SrGaGeH in P3m1, -2% biaxial strain in the (10-10) plane by r2SCAN meta-GGA (remark: without LO-TO splitting) → top zone-centre optical mode 1218 cm-1
In₂GaP₃ in I4̄m2, #119 by MACE-MPA-0 (machine-learned potential) (remark: without LO-TO splitting) → top zone-centre optical mode 341 cm-1
ZrS₂ (zirconium disulphide), freestanding sheet by CHGNet 0.3.0 (machine-learned potential) (remark: without LO-TO splitting) → top zone-centre optical mode 301 cm-1
Fe₂CoNi₂ in I4mm, #107 by MACE-MPA-0 (machine-learned potential) (remark: without LO-TO splitting) → top zone-centre optical mode 241 cm-1
alpha′-Ag₃In by PBE+D3(BJ) (remark: without LO-TO splitting) → top zone-centre optical mode 163 cm-1
SnSi₃ in Fmm2, #42, (010) in-plane biaxial strain of +0.75% by DFT (PBE) (remark: without LO-TO splitting) → top zone-centre optical mode 460 cm-1
B₂AsN in P4̄m2, #115 by PET-OMAD-S (machine-learned potential) (remark: without LO-TO splitting) → top zone-centre optical mode 820 cm-1
wurtzite lithium iodide by DFT (PBE) (remark: without LO-TO splitting) → top zone-centre optical mode 291 cm-1 [observed: LiI (Fm-3m): highest zone-centre phonon 144 cm⁻¹ (film, far-infrared transmission)]
MgZnO₂ in P3m1, #156 by DFT (PBE) (remark: without LO-TO splitting) → top zone-centre optical mode 516 cm-1
Pb3Ta2O8 in C2 by PET-OMAD-S (machine-learned potential) (remark: without LO-TO splitting) → top zone-centre optical mode 819 cm-1
hcp elemental gadolinium by PET-OMat-S (machine-learned potential) (remark: without LO-TO splitting) → top zone-centre optical mode 85 cm-1
InAlPBi in R3m, #160, at the lattice parameters of InAlPSb by MACE-MPA-0 (machine-learned potential) (remark: without LO-TO splitting) → top zone-centre optical mode 429 cm-1
SnO (tin(II) oxide) in Pmn2₁, #31, +1% strain applied along the [001] axis by PBE+D3(BJ) (remark: without LO-TO splitting) → top zone-centre optical mode 466 cm-1
D022 titanium trialuminide, -0.8% strain applied along the [110] axis by EAM (force field) (remark: doubtful: it relaxed to a cell whose proportions differ from the given one's by over 8%; without LO-TO splitting) → top zone-centre optical mode 288 cm-1
Cd₃SeTe₂ in P3m1, #156, at 6 GPa by PET-MAD-S 1.6 (machine-learned potential) (remark: without LO-TO splitting) → top zone-centre optical mode 208 cm-1
SiGe in P-6m2, +2% uniaxial strain along [11-20], other dimensions held by Tersoff (force field) (remark: without LO-TO splitting) → top zone-centre optical mode 494 cm-1 [observed: Si0.5Ge0.5 (diamond-type random alloy, Fd-3m): highest zone-centre phonon 490 cm⁻¹ (film, 300 K, Raman scattering)]
rhombohedral diantimony triselenide in R3̄m, #166 by DFT-LDA (remark: without LO-TO splitting) → top zone-centre optical mode 207 cm-1 [observed: Sb2Se3 (orthorhombic Pbnm, Pnma): highest zone-centre phonon 213.3 cm⁻¹ (single crystal, Raman spectroscopy)]
AuI in P42/ncm by PBE+D3(BJ) (remark: without LO-TO splitting) → top zone-centre optical mode 199 cm-1
15R-carborundum, under biaxial strain of +1% in the (0001) plane, other dimensions fixed by r2SCAN meta-GGA (remark: without LO-TO splitting) → top zone-centre optical mode 933 cm-1 [observed: unstrained SiC (15R, R3m): highest zone-centre phonon 965 cm⁻¹ (Raman)]
high-temperature tetragonal niobyl phosphate by DFT (PBEsol) (remark: without LO-TO splitting) → top zone-centre optical mode 1146 cm-1
CdPb₄Se₅ in I4̄m2, #119 by PET-OMAD-S (machine-learned potential) (remark: without LO-TO splitting) → top zone-centre optical mode 166 cm-1
wurtzite indium monoantimonide by PET-OMAD-S+D3(BJ) (machine-learned potential) (remark: without LO-TO splitting) → top zone-centre optical mode 183 cm-1 [observed: InSb (zincblende, F-43m): highest zone-centre phonon 179.6 cm⁻¹ (300 K, polarized micro-Raman)]
SnO₂ (tin(IV) oxide) in P4₂/nmc, #137 by DFT (PBE) (remark: without LO-TO splitting) → top zone-centre optical mode 663 cm-1 [observed: SnO2 (rutile, P42/mnm): highest zone-centre phonon 779.2 cm⁻¹ (powder, Raman)]
LiBTe₂ in R3m, #160 by DFT (PBEsol) (remark: without LO-TO splitting) → top zone-centre optical mode 597 cm-1
AlIn2GaAs4 in P-42m, +0.8% uniaxial strain along [001] by r2SCAN meta-GGA (remark: without LO-TO splitting) → top zone-centre optical mode 338 cm-1
Heusler ZnCo₂Ge by DFT-LDA (remark: without LO-TO splitting) → top zone-centre optical mode 257 cm-1
pyrochlore lanthanum dititanate in Fd3̄m, #227, (001) in-plane biaxial strain of +2% by r2SCAN meta-GGA (remark: without LO-TO splitting) → top zone-centre optical mode 711 cm-1
GaAlAsSb in R3m, #160, at the lattice parameters of GaAlPSb by PET-OMAD-S+D3(BJ) (machine-learned potential) (remark: without LO-TO splitting) → top zone-centre optical mode 367 cm-1
Pb₂Ga₂S₅ in P3̄m1, #164 by DFT-LDA (remark: without LO-TO splitting) → top zone-centre optical mode 305 cm-1
CsCdI₂Br in Pmmm, #47, +2.4% strain applied along the [010] axis by DFT-LDA (remark: without LO-TO splitting) → top zone-centre optical mode 139 cm-1
lonsdaleite germanium, (101̄0) in-plane biaxial strain of +3.6% by Tersoff (force field) (remark: without LO-TO splitting) → top zone-centre optical mode 319 cm-1 [observed: unstrained Ge (4-layer polytype, P63/mmc): highest zone-centre phonon 299 cm⁻¹ (powder, Raman)]
zinc-blende boron monophosphide in F4̄3m, #216, -3% strain applied along the [110] axis by GFN1-xTB (tight binding) (remark: without LO-TO splitting) → top zone-centre optical mode 814 cm-1 [observed: unstrained BP (zinc blende, F-43m): highest zone-centre phonon 794 cm⁻¹ (300 K, Raman scattering)]